Computed values

[OFR2] bismuth telluride iodide (space group P3m1, no. 156): unit-cell parameter a = 4.341 Å, c = 7.016 Å; vs experiment: a = 4.31, c = 6.83 Å (CdI2 type (C6))
[r²SCAN+D4] α-silver gallate: formation energy from the elements = -1.46 eV atom⁻¹
[r²SCAN+rVV10] chalcopyrite copper gallium disulfide: elastic stiffness constant C33 = 123 GPa, elastic stiffness constant C44 = 54.2 GPa, elastic stiffness constant C66 = 54.7 GPa
[r²SCAN0] cubic Laves phase SmRh2: mean atomic volume = 17.6 Å3/atom; vs experiment: volume 17.61 Å³/atom (diffraction)
[r²SCAN+rVV10] Hg3AsS4Cl (space group P63mc): binding energy per atom relative to free atoms = 2.44 eV atom⁻¹
[r²SCAN0] La2MgTiO6 (space group P21/c): theoretical band gap = 6.12 eV
[revTPSS] B2 thallous chloride: unit-cell parameter a = 3.810 Å; vs experiment: a = 3.842 Å (298 K)
[revPBE] α-scandium: longitudinal elastic wave velocity = 5.56 km/s, vT = 3.15 km/s, characteristic Debye temperature Θ = 354 K; vs experiment: longitudinal speed of sound 5.57 km/s, transverse speed of sound 3.07 km/s, Debye temperature 359 K
[r²SCAN0] Ba2CuTeO6 (space group C2/m): theoretical direct band gap = 5.01 eV
[vdW-DF2] Heusler Co2MnSi: unit-cell parameter a = 5.740 Å; vs experiment: a = 5.654 Å (L21, 298 K)
[HSE06 hybrid DFT] silver pyrovanadate (space group Pbca, no. 61), geometry: r2SCAN: theoretical band gap = 2.74 eV
[SCAN] antimony(III,V) oxide (space group Pna21, no. 33): formation energy from the elements = -1.42 eV atom⁻¹; vs experiment: formation enthalpy -907.5 kJ/mol for Sb2O4 (cervantite, 298.15 K)
[AM05] C15 HfCo2: formation energy from the elements = -0.40 eV atom⁻¹; vs experiment: formation enthalpy -118.2 kJ/mol (298 K, direct synthesis calorimetry)
[revPBE+D3] Cs2AgInCl6 double perovskite (space group Fm-3m): unit-cell parameter a = 10.584 Å; vs experiment: a = 10.481 Å (cubic double perovskite (elpasolite), powder XRD)
[RPA] Ti5Si3 (space group P63/mcm), on the r2SCAN structure (remark: from hcp Ti): formation energy from the elements = -0.73 eV atom⁻¹; vs experiment: formation enthalpy -138.6 kcal/mol (298 K)
[r²SCAN+D4] CeTe3 (space group Cmcm): unit-cell parameter a = 4.398 Å, b lattice parameter = 26.290 Å, c = 4.395 Å; vs experiment: b = 26.02 Å (single crystal, X-ray diffraction, on the paper's own axes)